TlNb3VCl11 (Pnma): calculated and measured properties

### Volume
| source | value | notes |
|---|---|---|
| r²SCAN+U | 24.15 Å³/atom | calculated |
| expt. | 23.12 Å³/atom | 293 K, diffraction |